CuFeSb in P4/nmm, no. 129 | r2SCAN+rVV10 | net magnetic moment μ 0.87 Bohr magnetons per atom [measured: saturation moment per atom = 0.5667 μB (polycrystal, 2 K, SQUID magnetometry)]
Br₂Cl₂CuRb₂ in Cmce, no. 64 | HSE | net magnetic moment μ 0.14 Bohr magnetons per atom
CoTi₂, (001)-oriented film, roughly 10 Å in thickness, a {100} face of the cubic parent, outermost titanium substituted with zirconium | HSE | net magnetic moment μ 0.62 Bohr magnetons per atom
FeO₃Sr₂ in Immm, no. 71 | TM | net magnetic moment μ 0.48 Bohr magnetons per atom
EuGePt in P2₁3, no. 198, (001) slab, 9.7 Å slab | GGA-PBEsol | net magnetic moment μ 2.31 Bohr magnetons per atom
AlCo₂Ti in Imm2, no. 44, (100) slab, 4.6 Å slab | PBEsol+SOC | net magnetic moment μ 0.27 Bohr magnetons per atom
MnS₂ in R3̄m, no. 166, isolated sheet, 1-layer-thick film | HSE | net magnetic moment μ 1.00 Bohr magnetons per atom
Co₂Fe₆N in I4/mmm, no. 139, (101) slab, 8.2 Å slab | HSE | net magnetic moment μ 2.47 Bohr magnetons per atom
InO₆ReSr₂ in P2₁/c, no. 14, (010) slab, 8.6 Å slab | BLYP | net magnetic moment μ 0.20 Bohr magnetons per atom
InPu in P4/mmm, no. 123 | GGA-PBEsol | net magnetic moment μ 2.84 Bohr magnetons per atom
Cu₄Pd₅V in P4/mmm, no. 123, (110) slab, 8.5 Å slab | HSE | net magnetic moment μ 0.28 Bohr magnetons per atom
Ir₃Mn in Pm3̄m, no. 221, (111) slab, 4.4 Å slab | HSE | net magnetic moment μ 0.83 Bohr magnetons per atom
BFe₂SiY in I4mm, no. 107, (100) slab, 3.7 Å slab | HSE | net magnetic moment μ 0.99 Bohr magnetons per atom
CoRhTi in P2/c, no. 13 | GGA-PBEsol (remark: doubtful) | net magnetic moment μ 0.03 Bohr magnetons per atom
Co₃Fe₃Pt₂ in Fmmm, no. 69 | r²SCAN (remark: doubtful: it relaxed to a cell whose proportions differ from the given one's by over 8%) | net magnetic moment μ 1.96 Bohr magnetons per atom
Fe4Pt5Ni in P4/mmm | HSE (remark: doubtful: the cells may be in different spin or electronic states, so their differences needn't come from the stated change) | net magnetic moment μ 1.60 Bohr magnetons per atom